AgLi3I4 (space group Pmn21, No. 31) | HSE06 | calculated Eg^dir: 4.44 eV
C4N2Cl6 (space group P-1, No. 2) | r²SCAN+rVV10 | calculated Eg^dir: 4.16 eV
Ti2BiRbO6 (space group R3m, No. 160) | HSE06 | calculated Eg^dir: 4.09 eV
Li5SeS2 (space group C2/m, No. 12) | HSE06 | calculated Eg^dir: 2.88 eV
tritellurium dichloride (Te3Cl2) (space group P21/c, No. 14) | HSE06 | calculated Eg^dir: 1.40 eV [experiment: band gap 1.52 eV]
Hg4O2BrF (space group C2, No. 5) | HSE06 | calculated Eg^dir: 2.85 eV
Cu3Na2KTe3 (space group P4/nmm, No. 129) | HSE06 | calculated Eg^dir: 1.72 eV
GeSiF8 (space group P-421m, No. 113) | HSE06 | calculated Eg^dir: 8.56 eV
K2RbAs7 (space group Cc, No. 9) | HSE06 | calculated Eg^dir: 2.27 eV
Bi3Ba4NaO12 (space group Im-3m, No. 229) | r²SCAN | calculated Eg^dir: 1.17 eV
K2BiNbO6 (space group Ima2) | HSE06 | calculated Eg^dir: 0.91 eV
silver trifluoride (AgF3) (space group P6122, No. 178) | r²SCANh | calculated Eg^dir: 2.10 eV | ρ: 4.81 g cm⁻³
ZrLi2SiO5 (space group P4/nmm, No. 129) | HSE06 | calculated Eg^dir: 6.78 eV
Rh2O3 (space group Ia-3) | r²SCAN | calculated Eg^dir: 0.67 eV [experiment: Rh2O3 (III, Pbca): band gap 1.2 eV]
Na2H5B (space group Pc, No. 7) | r²SCAN | calculated Eg^dir: 4.72 eV
Li7O2Br3 (space group I4/mmm, No. 139) | PBE | calculated Eg^dir: 3.14 eV